First-principles data

At the LDA level, GaBP₂ (P-4m2) shows a G_Hill of 87.17 GPa, a Young's modulus (Voigt–Reuss–Hill average) of 211.2 GPa, an elastic tensor component C11 of 244.0 GPa, an elastic tensor component C12 of 36.56 GPa, an elastic tensor component C13 of 76.02 GPa and an elastic tensor component C33 of 235.7 GPa.

At the PBE level, Pb₂BiNbO₆ (P4/mmm) shows a V/N of 16 Å^3/atom.

At the rigid-ion Morse (force field) level, Sc₃AlO₆ (Cm) (-1.6% uniaxial strain along [010]) shows a V/N of 11 Å^3/atom.

According to revTPSS, Fe₅B₂Si (I4/mcm) has a N(E) within ~0.4 eV of EF of 0.741 states/eV per atom, a spin polarization near the Fermi level of -38.85 % and a largest on-site spin moment of 2.223 Bohr magnetons.

According to r2SCAN, YAlBN3 (P3m1) has a wavenumber of the lowest-lying optical phonon at the Brillouin zone centre (negative if imaginary) of -241.5 cm-1.

According to MACE-MPA-0 (machine-learned potential), V₃CrO₈ (Cmmm) (+1% biaxial strain in the (001) plane) has a strain energy of 1.007 meV/atom and an average in-plane stress (σxx + σyy)/2 (tensile > 0) of 1.508 GPa.

At the AM05 level, L10 FeNi (P4/mmm) (+1% biaxial strain in the (001) plane) shows a V/N of 11 Å^3/atom. Measurements on unstrained FeNi (P4/mmm) find a volume of 11.49 Å³/atom (diffraction).

According to PBE, cubic perovskite PbTiO₃ (started as Pmmm) has a wavenumber of the lowest-lying optical phonon at the Brillouin zone centre (negative if imaginary) of -181.3 cm-1 and a mean high-frequency relative permittivity of 8.534. In experiments on PbTiO3 (P4mm), the electronic permittivity is 7 (300 K).

At the PBE+D3(BJ) level, Li₄CaN₂ (I4₁/amd) (+1.2% biaxial strain in the (001) plane) shows a V/N of 13 Å^3/atom.

According to PBE, Pb₂ZrTiO₆ (P4mm) has a static relative permittivity of 154. In experiments on PbZr0.5Ti0.5O3 (tetragonal perovskite, mainly c-axis oriented, slight rhombohedral content, P4mm), the static permittivity is 250 (film, along c, 300 K, LCR meter).

At the PET-OMat-S (machine-learned potential) level, KTaO₃ (R3m) shows a largest normal-mode wavenumber at the simulation cell's Brillouin-zone center of 891.5 cm-1.

At the PBE level, WGe₂ (I4/mmm) shows a V/N of 15 Å^3/atom.

According to LDA, InSb (P6₃/mmc) (remark: doubtful: it includes the strain energy of another functional's geometry) has a total energy per atom referenced to the wurtzite (B4) structure of 110.5 meV/atom.

At the PBEsol level, SrCaRu₂O₆ (Amm2) (+1.6% uniaxial strain along [001]) shows a V/N of 11 Å^3/atom.

According to PBE, Sr₆N₂BiP (Fm-3m) has a bulk modulus B of 46 GPa.

At the r2SCAN level, WMo₃N₄ (P-6m2) shows a V/N of 10 Å^3/atom.

At the LDA level, a sheet of GeBi₂Te₄ shows an electron affinity of 4.4 eV.

According to PBEsol, Cd4S2SeTe (R3m) (-1% biaxial strain in the (0001) plane) has a strain along the (0001) plane normal of 0.893 %.

At the PBE0@PBE level, PbCdS₂ (P3m1) shows a calculated bandgap of 2.5 eV.

According to PBE, InGaAl₂N₄ (P-42m) has a G_Hill of 92.15 GPa, a Young's modulus (Voigt–Reuss–Hill average) of 233.6 GPa, an elastic tensor component C11 of 242.8 GPa, an elastic tensor component C12 of 130.7 GPa and an elastic tensor component C13 of 131.1 GPa.

At the r2SCAN level, TaMnRuAl (F-43m) shows a N(E) within ~0.2 eV of EF of 0.730 states/eV per atom, an average vF of 2.286 10⁵ m/s, a spin polarization near the Fermi level of -96.43 % and a largest on-site spin moment of 1.130 Bohr magnetons.

At the r2SCAN level, WMoN₂ (Cc) (-1% biaxial strain in the (001) plane) shows a distance from N to its farthest first-shell neighbor of 2.246 Å and a strain along the (001) plane normal of 0.718 %.

At the PBEsol level, Co₃PdPt₂ (P3m1) (on the lattice of Co3PdNi2) (remark: doubtful) shows a N(E) within ~0.2 eV of EF of 0.861 states/eV per atom.

According to LDA, 1T-TiSe₂ (P-3m1) (at 3 GPa) has a V/N of 19 Å^3/atom. In the lab, TiSe2 (P-3m1) at ambient pressure shows a volume of 21.80 Å³/atom (diffraction).